| crystal | symmetry | system | functional | remark | result | expt. |
|---|---|---|---|---|---|---|
| Cd3SbCl3 | Pm-3m | on the lattice of Cd3SbBr3 | r2SCAN | - | DOS within ~0.2 eV of E$_{F}$ 0.061 states/eV per atom; Voigt–Reuss–Hill shear modulus 17.69 GPa; Young's modulus (Voigt–Reuss–Hill average) 45.01 GPa; elastic stiffness coefficient c$_{11}$ 60.05 GPa; elastic stiffness coefficient c$_{12}$ 19.35 GPa; elastic stiffness coefficient c$_{44}$ 16.11 GPa | - |
| C4N5S3 | P-1 | at 3 GPa | r2SCAN+D3(BJ) | - | atomic volume 12 A^3/atom | C4N5S3 (P-1) at ambient pressure: volume = 14.26 Å³/atom (293 K, diffraction) |
| AgScSe$_{2}$ | P2$_{1}$2$_{1}$2$_{1}$, orthorhombic | - | sX-LDA | - | calculated E$_{g}$^dir 1.670 eV | - |
| Ag$_{3}$NiRh$_{2}$ | C2/m, monoclinic | - | r2SCAN | doubtful | DOS within ~0.2 eV of E$_{F}$ 0.845 states/eV per atom | - |
| Os3Al | Fm-3m | - | PBEsol | - | density ρ 17.78 g/cm3; mean nearest-neighbour (NN) spacing 2.627 Å; unit-cell parameter a 6.067 Å; mean bond length between the Os site and its 8 nearest neighbours 2.627 Å | - |
| B2 baria | - | - | r2SCAN | doubtful | atomic volume 18 A^3/atom | - |
| 2H-CuScO$_{2}$ | - | - | GLLB-SC | - | calculated E$_{g}$^dir 4.714 eV | CuScO2 (3-layer polytype, R-3m): optical gap = 3.88 eV (powder, UV-vis absorption spectra) |
| TiTa2Mo | Immm | - | r2SCAN | - | transverse wave speed c$_{T}$ in a polycrystalline solid 2.440 km s⁻¹; θ$_{D}$ from elastic constants 315.7 K | - |
| InNa$_{2}$H$_{5}$ | P4/mmm, tetragonal | - | r2SCAN | - | harmonic average of the effective mass of holes over crystal directions 0.740 m_0 | - |
| W$_{2}$TiHfC$_{3}$ | Cm, monoclinic | - | PBEsol | - | atomic volume 12 A^3/atom | - |
| La2NiS4 | Fmmm | - | LDA | - | DOS within ~0.4 eV of E$_{F}$ 0.298 states/eV per atom; largest local magnetic moment (spin contribution) 0.306 μB | - |
| URu4B | P6/mmm | - | PBEsol | - | DOS within ~0.4 eV of E$_{F}$ 1.442 states/eV per atom; spin polarisation in the vicinity of the Fermi level 9.23 %; largest local magnetic moment (spin contribution) 1.335 μB | - |
| GaSeCl | Pmmn | - | rev-vdW-DF2 | - | ΔE$_{f}$ -0.7 eV atom⁻¹ | - |
| Cl (elemental chlorine) | C2/m, monoclinic | - | HSE06+D3 | - | atomic volume 33 A^3/atom | Cl (Cmce): volume = 28.35 Å³/atom (100 K, diffraction) |
| Zn$_{2}$PbMgSe$_{2}$S$_{2}$ | Cm, monoclinic | - | r2SCAN | - | static dielectric constant 16 | - |
| BiSbSe3 | Cm | - | r2SCAN | - | ΔE$_{f}$ -0.3 eV atom⁻¹ | - |